Simulation summary

Task: estimate the rev-vdW-DF2 result for FeB2N3 (R32) (-2.4% biaxial strain in the (0001) plane, other dimensions held).
Answer: net moment 0.17 μB per atom

Q: What does MS2 give for TaCo3 (Pm-3m) (on the lattice of TaRu3)?
A: The net moment is 0.48 μB per atom.

Task: estimate the DFT-r2SCAN result for FePtNi6 (P4/mmm) (+1.12% shear strain between [100] and [001]).
Answer: net moment 0.97 μB per atom

Q: What does DFT-PBE give for Mg2Fe21Ge6 (Fm-3m)?
A: The net moment is 1.69 μB per atom.

Task: estimate the rSCAN result for Zr3Mn8Si (P3m1) (spins ferromagnetic).
Answer: net moment 0.54 μB per atom

Q: What does DFT (LDA) give for RhNiCu (I4mm) (+1% biaxial strain in the (001) plane)?
A: The net moment is 0.27 μB per atom.

As measured, unstrained Fe0.5Pd0.5 (alloy, Fm-3m) has a saturation moment per atom of 1.604 μB.
Task: estimate the DFT (LDA) result for FePd (R-3m) (-1% biaxial strain in the (10-10) plane).
Answer: net moment 1.57 μB per atom

Task: estimate the DFT-HSE06 result for HfZrCrN3 (I4mm).
Answer: net moment 0.52 μB per atom

As measured, MnCo2Ge (Fm-3m) has a saturation moment per atom of 1.28 μB.
Task: estimate the DFT-r2SCAN result for MnCo2Ge (Fm-3m).
Answer: net moment 1.26 μB per atom

Q: What does RPBE give for ScMn6Sn6 (P6/mmm)?
A: The net moment is 1.01 μB per atom.

Q: What does DFT-PBEsol give for W2MoCo (Fm-3m) (-0.8% uniaxial strain along [111])?
A: The net moment is 0.36 μB per atom.

Task: estimate the DFT-PBE result for LuFe3Al2 (P-62m).
Answer: net moment 0.78 μB per atom

Q: What does PBE+D3(BJ) give for AlVO2Se2 (P-6m2) (on the lattice of GaVO2Se2) (remark: doubtful)?
A: The net moment is 0.08 μB per atom.

Q: What does DFT-PBE give for Fe5PtNi4 (P4/mmm)?
A: The net moment is 1.64 μB per atom.

Task: estimate the rev-vdW-DF2 result for Cr2SeTe (P4mm) (on the lattice of Mn2SeTe).
Answer: net moment 0.17 μB per atom

Q: What does DFT-r2SCAN give for SrCrFeO4 (Cmc2_1)?
A: The net moment is 0.00 μB per atom.

Task: estimate the DFT-HSE06 result for Ba2TiRuO6 (Fm-3m).
Answer: net moment 0.20 μB per atom

Q: What does HSEsol give for Mo2VReS8 (P-6m2)?
A: The net moment is 0.13 μB per atom.

Q: What does revPBE give for Fe2CoNi (Fm-3m) (at 12 GPa)?
A: The net moment is 1.93 μB per atom.

Task: estimate the DFT-PBEsol result for Gd2Pd2Pb (P4/mbm).
Answer: net moment 2.83 μB per atom

Q: What does DFT-r2SCAN give for NdGeSi (Imma) (-1.5% biaxial strain in the (001) plane)?
A: The net moment is 1.13 μB per atom.

As measured, Ni0.75Pd0.25 (alloy, Fm-3m) has a saturation moment per atom of 0.59 μB.
Q: What does DFT (LDA) give for Ni3Pd (Fm-3m)?
A: The net moment is 0.47 μB per atom.

Task: estimate the DFT-r2SCAN result for Ba2FeVO6 (Pmm2).
Answer: net moment 0.46 μB per atom

Task: estimate the DFT-PBE result for Ti3VO8 (P-4m2).
Answer: net moment 0.08 μB per atom